Simulation summary

| crystal | space group | system | functional | remark | result | experiment |
|---|---|---|---|---|---|---|
| tetragonal PtS | - | (001) biaxial strain, ε = +1.5% | GFN1-xTB (tight binding) | doubtful: it relaxed to a cell whose proportions differ from the given one's by over 8%; without LO-TO splitting | highest-frequency Γ mode without LO–TO splitting 375 cm⁻¹ | - |
| In2AlP3 | P3m1 | (11-20) biaxial strain, ε = -1% | GW (G0W0 from PBE) | - | calculated E_gap 1.75 eV | - |
| double perovskite Cs2NaYCl6 | - | pressurized to 0.5 GPa | PBEsol | - | volume 29.6 Å³/atom | Cs2NaYCl6 (Fm-3m) at ambient pressure: volume 30.97 Å³/atom (diffraction) |
| Cu3TeS3Cl | R3m | (10-10) biaxial strain, ε = -2.4% | CHGNet 0.3.0 (machine-learned potential) | - | volume 20.3 Å³/atom | unstrained Cu3TeS3Cl (R3m): volume 20.34 Å³/atom (293 K, diffraction) |